Computed values

- β-GaAlO₃ (space group C2/m), nitrogen substituting for oxygen (N(O)) (next to 3 Al and 1 Ga), N doping level: 16.7%: PBEsol+D3(BJ) calculated maximum bandgap in the neighbourhood of the Fermi energy 1.866 eV, calculated HOMO-LUMO energy gap ΔEHL 0.000 eV [experiment: GaAlO3 (alloy, R-3c): band gap = 6.45 eV (film, XPS energy-loss onset)]
- ordered W₀.₈Mo₀.₂(0001) (space group R3̄m), 13.7 Å thick layer: PBE density of states within about 0.2 eV of the Fermi energy 0.569 states/eV per atom